First-principles data

PET-OMat-S (machine-learned potential) gives MnFeRuNi5 in Pmm2 a compression modulus of 171 GPa. PBE0@PBE gives SnSiO4 in Cmmm (+0.5% biaxial strain in the (001) plane) a calculated min. direct gap of 4.672 eV. r²SCAN gives In2AlP2Bi in P3m1, No. 156 a near-Fermi-level density of states (DOS, window half-width ≈ 0.2 eV) of 0.178 states/eV per atom. PBE predicts that C14 TiZn2 in P63/mmc (remark: doubtful) has a near-Fermi-level density of states (DOS, window half-width ≈ 0.4 eV) of 1.090 states/eV per atom. rSCAN predicts that Sn2HfTiO6 in P4/mmm, No. 123 has a calculated min. direct gap of 1.364 eV. GFN1-xTB (tight binding) gives SnGeSi6 in P-42m, No. 111 (remark: without LO-TO splitting) a maximum zone-center phonon frequency (no LO-TO splitting) of 445 cm-1. PBE predicts that Lu3Co6Ga2 in Im-3m, No. 229 has a length of lattice vector a of 8.775 angstrom. PBE gives Re2MoO9 in P4/mmm, No. 123 (under uniaxial strain of -1% in the [110] direction) an average Poisson strain of 0.343 %. B3LYP gives Ba5P4 in Pnma, No. 62 (under uniaxial strain of -0.8% in the [001] direction) a calculated min. direct gap of 2.327 eV. PBE+D2 predicts that alpha-Mg (under uniaxial strain of +1.5% in the [11-20] direction) has a near-Fermi-level density of states (DOS, window half-width ≈ 0.2 eV) of 0.397 states/eV per atom and a σ (uniaxial, tension positive) of 0.122 GPa. LDA predicts that CoSe in P63/mmc (-3.6% uniaxial strain along [0001]) has a lowest zone-center optical phonon frequency (negative if imaginary) of 68.19 cm-1. PBE predicts that a sheet of TaVNb2S8 (isotropic in-plane strain of +1.2%) has a near-Fermi-level density of states (DOS, window half-width ≈ 0.2 eV) of 0.558 states/eV per atom, a maximum spin magnetic moment on a single atom of 1.361 μB, an energy relative to the unstrained structure of 2.400 meV atom⁻¹ and an average in-plane stress (tensile positive) of 1.076 N/m. rigid-ion Morse (force field) predicts that BaGeSi3O9 in P-6c2, No. 188 has an elastic constant C44 of 43.99 GPa, a Poisson's ratio νH in the Hill approximation of 0.289, an aggregate compressional wave velocity VP of 7.108 km s⁻¹, a transverse wave speed cT in a polycrystalline solid of 3.875 km s⁻¹ and a ΘD (elastic) of 542.2 K. MACE-MPA-0 (machine-learned potential) predicts that GaYAs2 in P3m1, No. 156 has a ΔEf of -0.57 eV/atom. PBE predicts that ilmenite CdSnO3 in R-3 has a calculated min. direct gap of 1.091 eV. In the lab, CdSnO3 (R-3) shows a band gap of 3.07 eV (ilmenite). PBE predicts that ScInYN3 in P-3m1, No. 164 ((0001)-plane biaxial strain: +1.5%, cell clamped out of plane) has a harmonic mean of the directional hole effective masses of 0.566 m0, an energy relative to the unstrained structure of 7.313 meV atom⁻¹ and an average in-plane stress (tensile positive) of 5.997 GPa. PET-OMat-S (machine-learned potential) predicts that Pt3NiGe2Si2 in Pm, No. 6 has a lowest zone-center optical phonon frequency (negative if imaginary) of 49.92 cm-1. PBE+D3(BJ) gives bismuthinite (Bi2S3) ((001) plane strained biaxially by +1.2%) an average volume per atom of 24.6 Å³/atom. In experiments on unstrained Bi2S3 (Pnma), the volume is 24.91 Å³/atom (diffraction). bond-order (force field) predicts that Cd3SeTe2 in P3m1 (-2.4% uniaxial strain along [0001]) has a lowest zone-center optical phonon frequency (negative if imaginary) of 36.93 cm-1. PBEsol gives a sheet of Ge2Sb2S5 an EA of 4.93 eV. SevenNet-l3i5 (machine-learned potential) predicts that Ca2ZrNbO6 in I4/m, No. 87 has an average volume per atom of 13.2 Å³/atom. PBE predicts that Cd2Bi2O7 in C2/m, No. 12 has an average volume per atom of 17.5 Å³/atom. PBEsol gives In2S3 in P61, No. 169 (lattice fixed to that of In2Se3) an average nearest-neighbour interatomic distance of 2.480 angstrom and an average nearest-neighbor distance at the 3-coordinate S site of 2.555 angstrom. PET-OMAD-S (machine-learned potential) predicts that In2AlAs3 in Cc, No. 9 ((010) plane strained biaxially by +1%) has an energy relative to the unstrained structure of 1.822 meV atom⁻¹ and an average in-plane stress (tensile positive) of 1.088 GPa.